{"compound": "FeTeSe", "space_group": "Pmn2_1", "method": "r2SCAN", "volume per atom [Å³ per atom]": 18.8}
{"compound": "Sc2ZrNbGe2", "space_group": "P-4m2", "method": "r2SCAN", "volume per atom [Å³ per atom]": 19.9}
{"compound": "Ga3AlPAs3", "space_group": "Amm2", "system": "(001)-plane biaxial strain: -0.75%", "method": "HSE06", "volume per atom [Å³ per atom]": 22.1}
{"compound": "cubic trihafnium tetranitride", "measured": "volume = 10.75 Å³/atom (diffraction)", "method": "r2SCAN", "volume per atom [Å³ per atom]": 10.8}
{"compound": "ZrAuCd2", "space_group": "P4/mmm", "method": "PET-OMat-S (machine-learned potential)", "volume per atom [Å³ per atom]": 20.7}
{"compound": "Cs4Sn3PbSb4", "space_group": "P3m1", "system": "(10-10)-plane biaxial strain: -1.6%", "method": "HSE06", "volume per atom [Å³ per atom]": 41.2}
{"compound": "Ga7AlN5As3", "space_group": "P3m1", "system": "(0001)-plane biaxial strain: -4.5%", "method": "PBEsol", "volume per atom [Å³ per atom]": 14.0}
{"compound": "ZrTiTa4Mo6", "space_group": "C2/m", "system": "under 7.5 GPa pressure", "method": "EAM (force field)", "volume per atom [Å³ per atom]": 16.4}